alpha-SrSiO3 [C2/c, no. 15], gap: HSE06 by the Bethe-Salpeter equation (on r²SCAN's bands, from HSE06's gap) -> excitation energy of the lowest bright exciton (using the HSE06 band gap) 5.61 eV
CrLaTeO6 [P-31c, no. 163] by Boltzmann equation in the hybrid HSE06 -> off-diagonal fraction κOD/κL at 300 K from phonon Boltzmann transport at the HSE06 level 3.41 %, mean relative phonon linewidth at 300 K (HSE06) 0.9 %
Pt2Mg(100) surface [Fd-3m, no. 227] by r²SCAN -> surface energy 1.31 J m⁻²
laitakarite (Bi4Se3) by optB86b-vdW -> net spin moment 0.00 μB/atom
metamunirite (VNaO3) by DD-RSH-CAM -> theoretical lowest direct band-to-band transition energy minus band gap in DD-RSH-CAM 0.05 eV
Ir2Ni [Pnma, no. 62] by r²SCAN -> bulk modulus B0 303 GPa
AcSeBr [P2_1/c, no. 14] by r²SCAN+rVV10 -> formation energy per atom -2.36 eV atom⁻¹
NaLaZr2O6 [Imm2] by r²SCAN+rVV10 -> formation energy per atom -3.50 eV atom⁻¹
Ag2Ba2Te3 [C2/m, no. 12] by Boltzmann equation in r²SCAN -> r2SCAN average phonon linewidth-to-frequency ratio at 300 K 9.8 %
RhTaP(112) surface [Pnma, no. 62] by r²SCAN -> surface energy 1.72 J m⁻²
AlSb [F-43m] by r²SCAN+rVV10 -> mean atomic volume 29.2 Å³ per atom [experiment: volume 28.86 Å³/atom (diffraction)]
IrZrLa [P4/nmm, no. 129] by r²SCAN+D4 -> mean atomic volume 24.6 Å³ per atom